DFT results

monoclinic InVO$_4$ (#11) was studied in DFT-r2SCAN, where its ε$_{elec}$ from r2SCAN equals 6.53.
Within DFT-r2SCAN, KClO3 (P-6) is found to have an ε$_{elec}$ from r2SCAN of 1.89.
Within DFT-r2SCAN, NiWS4 (Ibam) is found to have an ε$_{elec}$ from r2SCAN of 5.91.
monoclinic Si$_6$B$_7$P$_7$H$_{36}$ (#3) was studied in DFT-r2SCAN, where its ε$_{elec}$ from r2SCAN equals 1.96.
Within DFT-r2SCAN, CaIrO3-type MgSiO$_3$ is found to have an ε$_{elec}$ from r2SCAN of 3.18. Experiment gives MgSiO3 (Pbca) an electronic permittivity of 2.69 (along b, 60 K, polarised infrared reflectance).
Within DFT-r2SCAN, tetragonal TiMoCo$_2$Ge$_2$ (#115) is found to have an ε$_{elec}$ from r2SCAN of 23.59.
Within DFT-r2SCAN, AlPO4 (P6222) is found to have an ε$_{elec}$ from r2SCAN of 2.20. Measurements on AlPO4 (P3221) find an electronic permittivity of 2.32 (in the basal plane, optical value quoted from Weber's handbook).
Within DFT-r2SCAN, PdS2O7 (Cmcm) is found to have an ε$_{elec}$ from r2SCAN of 2.99.
monoclinic K$_3$SnTe$_3$ (#12) was studied in DFT-r2SCAN, where its ε$_{elec}$ from r2SCAN equals 4.96.
Within DFT-r2SCAN, rhombohedral Mg$_2$NbN$_3$ (#161) is found to have an ε$_{elec}$ from r2SCAN of 8.60.
hexagonal CaGa$_2$P$_2$ (#194) was studied in DFT-r2SCAN, where its ε$_{elec}$ from r2SCAN equals 10.39.
Within DFT-r2SCAN, scheelite-type ScPO$_4$ is found to have an ε$_{elec}$ from r2SCAN of 3.92.
hexagonal Na$_3$Ba$_3$GaAs$_4$ (#186) was studied in DFT-r2SCAN, where its ε$_{elec}$ from r2SCAN equals 7.92.
Within DFT-r2SCAN, rhombohedral BeSiO$_3$ (#167) is found to have an ε$_{elec}$ from r2SCAN of 3.30.
LaMgAlTe4 (I-4) was studied in DFT-r2SCAN, where its ε$_{elec}$ from r2SCAN equals 8.34.
needle-like SrHfSe$_3$ was studied in DFT-r2SCAN, where its ε$_{elec}$ from r2SCAN equals 8.88.